AM05 predicts that GdMnO3 (space group Pnma) has a net moment of 0.6 μB per atom.
r2SCAN0 predicts that BaEu₂ZnO₅ (space group Pnma) has a volume of 14 Å³ per atom. In the lab, BaEu2ZnO5 (Pnma) shows a volume of 14.48 Å³/atom (diffraction).
rev-vdW-DF2 gives dilithium hexafluorozirconate (Li₂ZrF₆) (space group P-31m) (remark: without LO-TO splitting) a top optical phonon of 566 cm⁻¹.
r2SCAN+D4 predicts that cadmium iron oxide spinel ferrite has a lattice constant a of 8.688 Å. In the lab, it shows a = 8.69 Å (cF56).